* Zn2HgAsI3 [Pm]: r2SCAN computed lowest direct band-gap energy E_dir 1.222 eV
* Ta2HfC3 [Immm, orthorhombic]: rSCAN (remark: doubtful: it includes the strain energy of another functional's geometry) E_form -0.93 eV atom⁻¹
* BaZnAgGe2 [I-4m2, tetragonal]: HISS+SOC computed VBM–CBM gap 0.00 eV
* YScIn2N4 [Pmm2, orthorhombic], uniaxially strained by -2% along [001]: r2SCAN length of lattice vector a 3.339 Å, cell parameter along the b axis 4.757 Å, lattice constant c 6.418 Å, density 6.832 g/cm³, mean distance to the closest neighbouring atom 2.293 Å, shortest N nearest-neighbour distance 2.273 Å
* lithia (Li2O) [Fm-3m, cubic]: r²SCAN+D4 lowest zone-center optical phonon frequency (negative if imaginary) 466.0 cm⁻¹, mean electronic dielectric constant ε_∞ 2.734, static refractive index n(0) averaged over directions 1.654, linear birefringence (e-ray index minus o-ray index) 0.000 [expt.: electronic permittivity 2.68 (infrared reflectivity), refractive index 1.644 (at 589 nm, handbook value)]
* chalcopyrite magnesium silicon arsenide, (001) in-plane biaxial strain of +3%, no out-of-plane cell relaxation: r2SCAN lowest zone-center optical phonon frequency (negative if imaginary) 92.52 cm⁻¹
* Mo2CuAl [P4/mmm, tetragonal], with the lattice vectors of Ti2CuAl: HSE06 DOS near E_F (about ±0.2 eV) 0.396 states/eV per atom, Fermi-surface average of v_F 5.999 10⁵ m/s
* InAlPAs [Pmm2, orthorhombic], (010)-plane biaxial strain: -3.6%: MACE-MPA-0+D3(BJ) (machine-learned potential) volume per atom 23.1 Å^3/atom
* Zr4NiCu [I422, tetragonal]: r2SCAN (remark: without LO-TO splitting) maximum zone-center phonon frequency (no LO-TO splitting) 219 cm⁻¹
* Ir2B [Pnnm]: HSE06 computed VBM–CBM gap 0.00 eV
* BaScAgSe3 [Cmcm, orthorhombic]: PBEsol lowest zone-center optical phonon frequency (negative if imaginary) 44.69 cm⁻¹
* cuprite dicopper oxide, uniaxially strained by -1.5% along [110]: PBEsol lowest zone-center optical phonon frequency (negative if imaginary) 65.83 cm⁻¹